compound, space group, system, experiment, theory, volume [Å³/atom]
TlLaO3, Pnma, -, -, r²SCAN, 15
Y4GaS3, Pm-3m, -, -, r²SCAN, 22
Cu4Mg2HfTiO8, C2/c, -, -, r²SCAN, 12
CaScAu2, Fm-3m, -, -, GGA-PBEsol, 20
lithium vanadium oxyfluoride (Li2VO2F), P-3m1, -, -, r2SCAN+U, 9
Gd6CoTe2, P-62m, -, -, r²SCAN, 27
Hg3S2O7, P2/c, no spin, -, rev-vdW-DF2, 17
CsAlO2, P2/m, -, CsAlO2 (Fd-3m): volume 16.60 Å³/atom (diffraction), r2SCAN0, 17